Q: What does HSE06 give for Cu$_2$GeTe$_3$ (copper germanium telluride) (Imm2) (biaxially strained by -2% in the (010) plane)?
A: The atomic volume is 26 Å³ per atom.

Task: estimate the PBEsol result for Cs$_2$PbBrCl$_2$I (Imm2).
Answer: m$_h$* (harmonic average over directions) 0.330 m_e and highest phonon frequency at q = 0 for the cell used in the calculation 175.4 cm^-1

Q: What does r2SCAN+D3(BJ)-ATM give for MgIr2Sn2 (P-3m1)?
A: The formation energy per atom is -0.4 eV per atom.

Task: estimate the HSE06+D3(BJ) result for In$_2$TeSe (P1) (remark: doubtful: it relaxed to a cell whose proportions differ from the given one's by over 8%).
Answer: theoretical bandgap 1.3 eV

Task: estimate the r²SCAN result for Mg2HfZn3 (P4/mmm).
Answer: minimum optical phonon frequency ω$_{min}$ at the Γ point (imaginary modes negative) 88.13 cm^-1

Task: estimate the r²SCAN result for Mg$_4$Cu$_4$AsP$_3$ (I4mm).
Answer: formation energy per atom -0.5 eV per atom

Task: estimate the PBEsol result for Ga$_4$NP$_3$ (Pmm2).
Answer: minimum optical phonon frequency ω$_{min}$ at the Γ point (imaginary modes negative) 89.03 cm^-1

Task: estimate the r²SCAN result for Li$_3$BrICl (Cc) (+1.5% (100) biaxial strain, out-of-plane dimension fixed).
Answer: strain-induced change in total energy 1.698 meV per atom and average in-plane stress (tensile positive) 0.678 GPa

Q: What does TASK give for FrNaHgS$_2$ (I$\bar{4}$m2)?
A: The electron effective mass is 0.30 m_e.

Task: estimate the r2SCAN+rVV10 result for CdSnO$_3$ (cadmium metastannate) (R3c).
Answer: formation energy per atom -1.7 eV per atom

Q: What does PBEsol give for ZrTiMoN$_3$ (P312)?
A: The B$_0$ is 297 GPa.

Q: What does TM give for CoPt$_8$ (I4/mmm)?
A: The density of states within about 0.2 eV of the Fermi energy is 1.133 states/eV per atom, the near-E$_F$ spin polarization is -15.48 % and the largest single-site spin moment (m$_{max}$) is 2.173 μB.

Q: What does r2SCAN+rVV10 give for TiV$_2$S$_4$Se$_2$ (P$\bar{3}$m1)?
A: The C$_{13}$ is 13.59 GPa, the C$_{33}$ is 40.55 GPa, the C$_{44}$ is 14.49 GPa, the largest single-site spin moment (m$_{max}$) is 1.193 μB and the ν (Hill average) is 0.258.

Q: What does rigid-ion Morse (force field) give for beta-aluminium titanate (Cmcm) (uniaxially strained by +1.2% along [010]) (remark: doubtful: it relaxed to a cell whose proportions differ from the given one's by over 8%)?
A: The atomic volume is 10 Å³ per atom.

Q: What does LDA give for Mg$_2$ZnI$_6$ (C2/m)?
A: The formation energy per atom is -1.2 eV per atom.

Task: estimate the PBEsol result for KLi2Bi (R-3m).
Answer: formation energy per atom -0.5 eV per atom

Q: What does HSEsol give for B1 scandium monosulphide (uniaxially strained by +3.6% along [110], zero transverse strain) (remark: without LO-TO splitting)?
A: The highest Γ-point phonon frequency is 345 cm^-1.

Task: estimate the rVV10 result for LiScBr$_4$ (P2/m) (remark: doubtful).
Answer: electron effective mass 1.25 m_e

Task: estimate the SevenNet-l3i5 (machine-learned potential) result for Ag$_2$In$_2$SeS$_3$ (C2).
Answer: minimum optical phonon frequency ω$_{min}$ at the Γ point (imaginary modes negative) 33.66 cm^-1

Task: estimate the PBEsol result for SbNbO$_4$ (Cmc2$_1$) (biaxially strained by -1.6% in the (001) plane).
Answer: atomic volume 14 Å³ per atom
In experiments on unstrained SbNbO4 (Pna21), the volume is 13.47 Å³/atom (diffraction).

Q: What does PET-OMat-S (machine-learned potential) give for AlIn3P4 (Pm-3m)?
A: The formation energy per atom is 0.0 eV per atom.

Q: What does DD-RSH-CAM give for LuTaO$_4$ (lutetium orthotantalate) (P2/c) (uniaxially strained by +1.6% along [010]) (remark: doubtful: the step to a band edge, which was taken from another method's bands, may not hold here)?
A: The theoretical bandgap is 7.3 eV.

Q: What does r2SCANh give for rock-salt caesium iodide?
A: The theoretical direct gap E$_g$,dir is 4.999 eV.
In the lab, CsI (Pm-3m) shows a band gap of 6.37 eV.

Task: estimate the PBEsol result for Nb2Pt3 (I4/mmm).
Answer: minimum optical phonon frequency ω$_{min}$ at the Γ point (imaginary modes negative) 58.51 cm^-1

Q: What does r²SCAN give for Zr$_2$VN$_3$ (C2/m)?
A: The density of states within about 0.4 eV of the Fermi energy is 0.315 states/eV per atom, the near-E$_F$ spin polarization is 22.41 % and the largest single-site spin moment (m$_{max}$) is 1.973 μB.

Q: What does HSE06 give for BaPt2Zn2 (I4/mmm) (at 2 GPa)?
A: The density of states within about 0.2 eV of the Fermi energy is 0.272 states/eV per atom.

Q: What does LDA give for HfZr$_2$Cu (P4/mmm)?
A: The formation energy per atom is -0.1 eV per atom.

Task: estimate the r²SCAN result for K$_2$CdBr$_2$Cl$_2$ (C2/m) (biaxially strained by -1.5% in the (001) plane).
Answer: strain-induced change in total energy 1.093 meV per atom and average in-plane stress (tensile positive) -0.384 GPa

Task: estimate the PET-OMat-S (machine-learned potential) result for Zn4TaNbN6 (C2).
Answer: formation energy per atom -0.5 eV per atom

Task: estimate the B1WC result for Ag2HgSiS3Se (Cm).
Answer: theoretical bandgap 1.3 eV

Q: What does PBEsol+DMFT give for Fe4PtNi (Cmmm)?
A: The largest lasting magnetic moment of any d shell in the paramagnetic regime is 1.920 μB, the highest instantaneous on-site magnetic moment of the d electrons is 2.454 μB and the effective mass enhancement is 4.151.

Task: estimate the AM05 result for L12 TiPd$_3$ (biaxially strained by +1.5% in the (111) plane) (remark: doubtful: the average over energy may be far from the value at the Fermi level itself, and can even change the other way).
Answer: density of states within about 0.2 eV of the Fermi energy 0.615 states/eV per atom